First-principles data

NaAsS2 in C2/c, start: r²SCAN / G0W0 from r2SCAN / least direct gap by G0W0 from r2SCAN: 2.61 eV / excess of the least direct gap over the band gap by G0W0 from r2SCAN: 0.14 eV [lab value: NaAsS2 (P21/c): band gap = 2.23 eV]